Calculated properties

Q: What does r2SCAN meta-GGA give for ErCoC (102) [P4₂/mmc]?
A: The γ_surf is 2.03 J m⁻².

Task: estimate the r2SCAN meta-GGA result for CaIn [I4/mmm].
Answer: electron-phonon resistivity at 300 K 25.2 μΩ cm

Q: What does r2SCAN+U give for alpha-gallium oxide?
A: The density is 6.46 g/cm3 and the decomposition energy ΔEd (compound minus competing phases) is 18 meV/atom.
Experiment gives it a density of 6.4762 g/cm³ (α (corundum type), 297 K, X-ray density).

Q: What does r2SCAN meta-GGA give for Ba₂ZnF₆ [I4/mmm]?
A: The enthalpy of formation is -3.66 eV/atom.

Task: estimate the r2SCAN meta-GGA result for zirconium carbosulfide MAX phase (101̄2) [P6₃/mmc].
Answer: E_vac − EF 3.23 eV

Q: What does r2SCAN meta-GGA give for lanthanum(III) molybdate [C2/c]?
A: The bulk modulus is 59 GPa.

Q: What does HSE06 hybrid DFT give for Mg₂HgCdSe₄ [I4̄]?
A: The theoretical bandgap is 2.09 eV.

Task: estimate the Meep, on PBEsol result for Co₂₄Pt₅ [I4̄3m] (gap: HSE06, wavelength: 193, period: 100, width: 30, height: 150).
Answer: wire grid polarizer contrast ratio at 193 nm 12.6 dB and wire grid polarizer transmission (193 nm) 25 %

Task: estimate the r2SCAN meta-GGA result for spinel magnesium indium oxide.
Answer: largest eigenvalue of κ_lat (r2SCAN, phonon BTE, T = 300 K) 24.61 W/(m K)

Task: estimate the r2SCAN meta-GGA result for BaZnBe₂O₄ [P6̄2c].
Answer: magnetic moment 0.00 Bohr magnetons per atom

Task: estimate the r2SCAN meta-GGA result for TiW₇ [Im3̄m].
Answer: G 132 GPa and Young's modulus (Y) 345 GPa

Q: What does r2SCAN meta-GGA give for YZrSb [I4/mmm] (remark: the magnetic order is undecided)?
A: The maximum atomic magnetic moment μ_max is 0.08 μB, the saturation magnetic polarisation Js is 0.05 T, the abs((N_↑ − N_↓)/(N_↑ + N_↓)) at EF is 23 % and the lowest energy among non-FM spin configurations, referenced to FM is 0.0 meV per magnetic atom.

Task: estimate the r2SCAN meta-GGA result for Cu₂CdSnSeS₃ [Cm].
Answer: r2SCAN phonon thermal conductivity in the a direction at 300 K from Boltzmann transport theory 5.85 W/(m K), r2SCAN lattice thermal conductivity κL in the b direction at 300 K from the phonon Boltzmann equation 5.10 W/(m K), c-axis phonon thermal conductivity κph at T = 300 K (Boltzmann transport equation, r²SCAN meta-GGA) 5.12 W/(m K), Λ at κ_cum/κL = 0.5 (r2SCAN phonon BTE, 300 K) 169.8 nm, mean κ_lat at 300 K with no phonon–isotope scattering (r2SCAN phonon BTE) 5.30 W/(m K) and four-phonon contribution to the total scattering rate of heat-carrying phonons at 300 K (BTE, r2SCAN) 18.6 %

Task: estimate the r2SCAN+rVV10 result for Ca3Al2O6 [I4/mmm].
Answer: r2SCAN phonon thermal conductivity in the a direction at 300 K from Boltzmann transport theory 9.18 W/(m K), r2SCAN lattice thermal conductivity κL in the b direction at 300 K from the phonon Boltzmann equation 9.18 W/(m K), c-axis phonon thermal conductivity κph at T = 300 K (Boltzmann transport equation, r²SCAN meta-GGA) 5.08 W/(m K), Λ at κ_cum/κL = 0.5 (r2SCAN phonon BTE, 300 K) 7.1 nm, mean κ_lat at 300 K with no phonon–isotope scattering (r2SCAN phonon BTE) 7.84 W/(m K) and four-phonon contribution to the total scattering rate of heat-carrying phonons at 300 K (BTE, r2SCAN) 12.9 %

Task: estimate the isotropic Eliashberg theory in r2SCAN result for Pt₇Cu [Fm3̄m].
Answer: superconducting Tc within the isotropic approximation to Eliashberg theory 0.5 K

Q: What does r2SCAN meta-GGA give for V₃GeC [Cmcm]?
A: The r2SCAN square-wire resistivity ρ (w = 8 nm, T = 300 K, any SOC correction included) is 36.8 μΩ cm, the Drude relaxation time at 300 K (r2SCAN, with any spin-orbit correction) is 9.9 fs, the phonon-limited resistivity at 77 K from the Ziman formula (r2SCAN, including any spin-orbit correction) is 5.20 μΩ cm, the plasma frequency (r2SCAN, with any SOC correction) is 3.10 eV, the relative increase in electron-phonon resistivity with temperature at 300 K in r²SCAN (spin-orbit correction included, if any) is 0.408 % per K and the resistivity anisotropy ρ_max/ρ_min (r2SCAN, with any spin-orbit correction) is 2.77.

Task: estimate the HSE06+D3 result for MgGeAs2 [I-42d].
Answer: theoretical smallest valence-to-conduction band separation at the same k-point 1.78 eV, density 4.33 g/cm3 and decomposition energy ΔEd (compound minus competing phases) 33 meV/atom

Task: estimate the r2SCAN+rVV10 result for Ca₄TiN₄ [P1̄].
Answer: density 3.14 g/cm3, decomposition energy ΔEd (compound minus competing phases) -51 meV/atom and cohesive energy 5.07 eV/atom

Task: estimate the HSE06 hybrid DFT result for yttrium(III) telluride [Fddd] (temperature: 300).
Answer: c-axis lattice thermal conductivity at 300 K from the Boltzmann transport equation with HSE06 2.42 W/(m K)

Task: estimate the DFT (PBEsol) result for Y4Co3Cu [Pmm2].
Answer: enthalpy of formation -0.18 eV/atom

Task: estimate the r2SCAN meta-GGA result for α-molybdenum monoboride (110).
Answer: E_vac − EF 4.73 eV

Task: estimate the r2SCAN meta-GGA result for cinnabar-type mercury selenide [P3₂21].
Answer: G 11 GPa and Young's modulus (Y) 26 GPa
In experiments on HgSe (F-43m), the shear modulus is 14.8 GPa (isotropic average of measured elastic constants).

Q: What does r2SCAN+rVV10 give for iron thioaluminate [P3̄m1]?
A: The V/N is 19.9 Å3/atom.

Q: What does r2SCAN+rVV10 give for Hf4PdC3 [P63/mmc]?
A: The magnetic moment is 0.00 Bohr magnetons per atom.